{"compound": "CuSnTe2", "space_group": "R-3m", "method": "MACE-MPA-0 (machine-learned potential)", "C44 [GPa]": 13.64, "ν (Hill average)": 0.423, "longitudinal wave speed cL in a polycrystal [km s⁻¹]": 2.872, "transverse acoustic velocity vT in polycrystalline form [km s⁻¹]": 1.047, "θD from elastic constants [K]": 119.6}
{"compound": "LaGaOTe2", "space_group": "Pca21", "method": "DFT-HSE06", "calculated E_gap [eV]": 1.34}
{"compound": "WMo2STe3Se2", "space_group": "Cm", "method": "BEEF-vdW", "hole eff. mass (directional harmonic avg.) [m_e]": 1.535, "alloy formation enthalpy from the Cm parent compounds WMo2SSe5 and WMo2STe5 [meV atom⁻¹]": 5.046}
{"compound": "SrCuH3", "space_group": "Cmc21", "method": "DFT-PBEsol", "calculated E_gap [eV]": 0.96}
{"compound": "MgCdVO4", "space_group": "Cm", "method": "HSE12", "cell volume per atom [A^3/atom]": 12.2}
{"compound": "aluminum monotelluride", "space_group": "R-3m", "system": "(0001)-plane biaxial strain: -0.75%", "method": "evGW0@r²SCAN", "calculated minimum direct band gap [eV]": 2.962}
{"compound": "PbSn2ZnS4", "space_group": "Cm", "method": "DFT-PBEsol", "remark": "without LO-TO splitting", "ω_max(Γ) [cm-1]": 313}
{"compound": "TeSe3O8", "space_group": "Ama2", "method": "PET-OMat-S+D3(BJ) (machine-learned potential)", "lowest ω_opt(Γ) (< 0 if imaginary) [cm-1]": -52.35}
{"compound": "tantalum hemicarbide", "space_group": "P-31m", "method": "rSCAN", "cell volume per atom [A^3/atom]": 13.8, "experimental value": "Ta2C (P-3m1): volume = 13.77 Å³/atom (293 K, diffraction)"}
{"compound": "Rb3WO3F3", "space_group": "R3", "system": "+4.5% [1-100]/[11-20] shear strain", "method": "DFT-r2SCAN", "remark": "without LO-TO splitting", "ω_max(Γ) [cm-1]": 919}
{"compound": "L12 Ni3Co", "space_group": "Pm-3m", "system": "+2.4% biaxial strain in the (001) plane", "method": "DFT (LDA)", "remark": "without LO-TO splitting", "ω_max(Γ) [cm-1]": 295}
{"compound": "TaMo6", "space_group": "R-3m", "system": "(0001)-plane biaxial strain: +1%", "method": "DFT-HSE06", "cell volume per atom [A^3/atom]": 15.9}
{"compound": "FrOsF6", "space_group": "R-3m", "system": "+2% biaxial strain in the (10-10) plane", "method": "r²SCANh", "magnetic moment per atom [μB per atom]": 0.38}
{"compound": "Mg2Ir3Sb", "space_group": "P-3m1", "method": "PET-MAD-S 1.6 (machine-learned potential)", "bulk elastic modulus [GPa]": 156}
{"compound": "SiGe", "space_group": "P3m1", "system": "(0001)-plane biaxial strain: +3%", "method": "PET-MAD-S 1.6 (machine-learned potential)", "lowest ω_opt(Γ) (< 0 if imaginary) [cm-1]": 57.53}
{"compound": "RuRhPtAl3", "space_group": "Amm2", "system": "(001)-plane biaxial strain: -1.5%", "method": "DFT-HSE06", "calculated E_gap [eV]": 0.00}
{"compound": "InGaAl4N4P2", "space_group": "Cm", "method": "vdW-DF-cx", "remark": "doubtful: it includes the strain energy of another functional's geometry", "formation enthalpy [eV/atom]": -0.59}
{"compound": "PdNi2Ga", "space_group": "P4/mmm", "system": "+1.6% (110) biaxial strain, out-of-plane dimension fixed", "method": "DFT-PBEsol", "remark": "without LO-TO splitting", "ω_max(Γ) [cm-1]": 247}
{"compound": "InZn2", "space_group": "C2/m", "method": "vdW-DF-cx", "remark": "doubtful", "average electron speed at the Fermi level [10⁵ m/s]": 14.70}
{"compound": "TiNbWRu", "space_group": "Pmmm", "method": "DFT-r2SCAN", "electron-phonon coupling constant λ": 0.329, "300 K electron mean free path [nm]": 12.51}
{"compound": "In2AlGaN3Sb", "space_group": "Pm", "method": "DFT-PBEsol", "electronic DOS in a window of about ±0.4 eV centered on the Fermi energy [states/eV per atom]": 0.156, "VRH shear modulus G [GPa]": 39.72, "E_VRH [GPa]": 105.6, "highest zone-center phonon frequency of the computed cell [cm-1]": 716.9, "alloy formation enthalpy from the Pm parent compounds In2Ga2N3Sb and In2Al2N3Sb [meV atom⁻¹]": 14.17, "ν (Hill average)": 0.330}
{"compound": "Ca3Zn2P4", "space_group": "C2/m", "method": "DFT-PBEsol", "cell volume per atom [A^3/atom]": 19.6}
{"compound": "CsSbO2", "space_group": "C2/c", "method": "DFT-PBEsol", "formation enthalpy [eV/atom]": -1.59}
{"compound": "palladium silicide", "space_group": "Immm", "system": "constrained to the Cu2Si lattice", "method": "DFT-PBEsol", "calculated E_gap [eV]": 0.00, "experimental value": "unstrained Pd2Si (P-62m): band gap = 0 eV (a metal, no gap)"}